LDA gives a nanosheet of 4H-GaSe (4 layers) (remark: doubtful) an ionization energy of 5.46 eV. When GaSe (P-6m2) is measured, the ionisation energy is 5.4 eV (ultraviolet photoemission in ultrahigh vacuum).

PBE gives orthorhombic C3Ta2Zr (Immm) a cell volume per atom of 11.7 Å3/atom.